DFT results

| crystal | symmetry | theory | result | measured |
|---|---|---|---|---|
| VCrTeBr3 | C2/m, no. 12 | r²SCAN+U+rVV10 | magnetic moment 1.00 μB per atom | - |
| Bi2Pt2O7 | Fd-3m | r²SCAN+rVV10 | volume 12.8 Å³ per atom | volume = 12.68 Å³/atom (diffraction) |
| GdMn2B6 | Immm | DFT (r2SCAN) | formation energy -0.56 eV per atom | - |
| PdBaTeO5 | Imma, no. 74 | r²SCAN+rVV10 | density 6.56 g/cm³; energy above competing phases -12 meV/atom; cohesive energy 4.59 eV/atom | - |
| Mn3Fe3SiP2 | P-6 | DFT (r2SCAN) | largest atomic moment 3.11 μB; magnetisation 1.51 T; size of the spin polarisation at Fermi level 45 %; lead of parallel spins over the best other order 70 meV per magnetic atom | - |
| CuY2Si3 | Pmm2, no. 25 | DFT (r2SCAN) | magnetic moment 0.00 μB per atom | - |
| SrI2 | Fm-3m, no. 225 | DFT (r2SCAN) | density 4.36 g/cm³; cohesive energy 3.34 eV/atom | SrI2 (Pbca): density = 4.55 g/cm³, cohesive energy = 3.23 eV per atom (heats of formation) |
| CrPdO2 delafossite | - | DFT (r2SCAN) | volume 11.2 Å³ per atom | - |